Task: estimate the DFT (PBE) result for GaCsS2-mC16 (space group C2/c, monoclinic).
Answer: cell length a 7.732 Å, lattice parameter b 12.39 Å and c 6.007 Å
As measured, GaCsS2 (C2/c) has a = 7.432, b = 12.22, c = 5.911 Å (powder, X-ray diffraction, on the paper's own axes).

Q: What does r2SCAN meta-GGA give for ordered Na3OBr0.5Cl0.5 (space group Fm-3m, cubic)?
A: The cell length a is 8.991 Å.

Q: What does DFT (PBE) give for ordered Mg0.25Zn0.75O (space group P3m1, trigonal)?
A: The cell length a is 3.288 Å, the c is 10.50 Å, the density ρ is 4.802 g/cm^3, the avg. NN distance r_NN is 1.997 Å and the separation of the closest pair of atoms is 1.984 Å.

Q: What does DFT (PBEsol) give for ordered PtGe0.25Si0.75 (space group Pmc21, orthorhombic)?
A: The cell length a is 3.624 Å, the lattice parameter b is 11.94 Å and the c is 5.627 Å.

Q: What does DFT (PBEsol) give for a N_C center (next to 5 Al) in aluminum hafnium carbide (Al4Hf2C5) (space group C2/m, monoclinic) (sublattice concentration 1/15)?
A: The cell length a is 5.713 Å, the lattice parameter b is 3.299 Å, the c is 13.68 Å, the mean dopant–neighbour distance over the 5 closest atoms is 2.048 Å and the relative change in volume per atom is -0.860 %.

Q: What does r2SCAN meta-GGA give for B substituting for C (site 3 of 6) in NbSi5C6 (space group P3m1) (4.17% B)?
A: The cell length a is 3.117 Å, the c is 15.73 Å, the mean dopant–neighbour distance over the 4 closest atoms is 2.076 Å and the relative change in volume per atom is 0.412 %.

Task: estimate the DFT (PBEsol) result for anti-PbCl2-type rubidium sulfide.
Answer: cell length a 8.208 Å, lattice parameter b 5.043 Å, c 9.856 Å, density ρ 3.305 g/cm^3, avg. NN distance r_NN 3.252 Å and separation of the closest pair of atoms 3.212 Å
In experiments on Rb2S (Fm-3m), the density is 2.913 g/cm³.

Task: estimate the DFT (PBEsol) result for a Cl_O center in YKOS (space group Pmm2, orthorhombic) (dopant: Cl, 12.5%).
Answer: cell length a 3.826 Å, lattice parameter b 4.260 Å, c 6.687 Å, mean dopant–neighbour distance over the 2 closest atoms 2.742 Å and relative change in volume per atom 4.095 %

Q: What does DFT (PBE) give for Ba2LaNbO6 (space group C2/m)?
A: The cell length a is 10.61 Å, the lattice parameter b is 6.138 Å and the c is 6.205 Å.

Q: What does PBE+D3(BJ) give for a P_Se center (next to 2 Re and 1 W) in ReW3S6Se2 (space group Cm, monoclinic) (dopant: P, 16.7%)?
A: The cell length a is 12.37 Å, the lattice parameter b is 3.176 Å, the c is 10.94 Å, the mean dopant–neighbour distance over the 3 closest atoms is 2.424 Å and the relative change in volume per atom is -0.345 %.

Q: What does DFT (PBEsol) give for fluorite-type lead fluoride?
A: The cell length a is 5.891 Å.
As measured, it has a = 5.925 Å (fluorite).

Task: estimate the PBE+D3(BJ) result for a S_N center (site 2 of 6) in ordered Al0.5In0.5N (space group P3m1, trigonal) (sublattice concentration 1/24).
Answer: cell length a 3.076 Å, c 16.18 Å, mean dopant–neighbour distance over the 6 closest atoms 2.404 Å and relative change in volume per atom 3.246 %